crystal; symmetry; case; theory; remark; volume per atom [Å³/atom]; observed
Ba₂Zn₄Bi₃P; C222; -; r2SCAN; -; 26.3; -
SnSe₂; Pbcn; -; PBEsol; -; 25.9; SnSe2 (P-3m1): volume = 25.73 Å³/atom (diffraction)
RbHS; Cmcm; -1% biaxial strain in the (001) plane; r2SCAN+D3(BJ); -; 24.8; -
Ca₂Zn₃; Immm; -; MACE-MPA-0 (machine-learned potential); -; 23.1; -
Ta2TiCo9; P-3m1; -1.5% biaxial strain in the (0001) plane; HSE06; -; 11.1; -
Cs₂CaH₄; I4/mmm; -; r2SCAN; -; 23.4; -
Hf₄CN₃; Pmmm; -; LDA; -; 11.4; -
SrGe₄O₉; C2; -; rigid-ion Morse (force field); -; 13.2; SrGe4O9 (P321): volume = 12.60 Å³/atom (293 K, diffraction)
RbKCu2O2; Amm2; -; HSE12s; -; 23.0; -
HfTaZn; Ima2; -; r2SCAN+D3(BJ)-ATM+SOC; -; 17.6; -
ordered K₀.₅Rb₀.₅ClF; Cmcm; -; SevenNet-l3i5 (machine-learned potential); -; 25.0; -
Ba₂TiSnS₆; R3̄; -; PET-OMat-S (machine-learned potential); -; 24.4; -
ordered Zn₀.₅Cd₀.₅At₂; P222₁; -; r2SCAN; -; 44.3; -
TiAs₂O₆Cl₂; P3̄; -; r2SCAN+D3(BJ); -; 19.7; -
Ir₅Pt₃; P4/mmm; at 7.5 GPa; optB88-vdW; -; 14.7; -
Ca₂SbAu; I4/mmm; -; r2SCAN; -; 26.2; -
WMo₅; Cmmm; -; PET-OMAD-S (machine-learned potential); -; 15.4; -
YCoBN; P4/nmm; -; HSE06; -; 11.1; -
Zn₉AlGa₂; P1̄; -; HSE06; -; 15.9; -
cubic ReO₃; -; -; r2SCAN+rVV10; -; 13.3; volume = 13.02 Å³/atom (diffraction)
LiScPtSi; F4̄3m; +2% equibiaxial strain in (001); r2SCAN; -; 15.0; -
LiCd₂GaS₄; I4̄2m; -; SevenNet-0 (machine-learned potential); -; 23.4; -
VReS₃Se; P3m1; -; r2SCAN+D3(BJ); -; 17.4; -
MgHfIr₂; Fm3̄m; -; PBEsol; -; 15.7; -
HgPb₂Sn₃Te₆; C2/m; -; PBEsol; -; 31.2; -
BaCa₂SeO₆; R3̄; +1% equibiaxial strain in (0001); PBEsol; -; 14.3; -
BaLuO₆I; P312; +2% equibiaxial strain in (0001); PBEsol; -; 16.6; -
3R-MoSe2; R3m; -; GFN1-xTB (tight binding); doubtful: it relaxed to a cell whose proportions differ from the given one's by over 8%; 20.2; -
Ca₃Lu₄O₉; R32; -; PBEsol; -; 14.2; -
ordered Zn₀.₅Hg₀.₅S; Pmn2₁; -1.5% equibiaxial strain in (001); Stillinger-Weber (force field); -; 24.4; -
FrOsF₆; R3̄m; -; r2SCAN+D3(BJ)-ATM; -; 19.3; -
Rb₂AuH₅; I4mm; -; r2SCAN; -; 19.8; -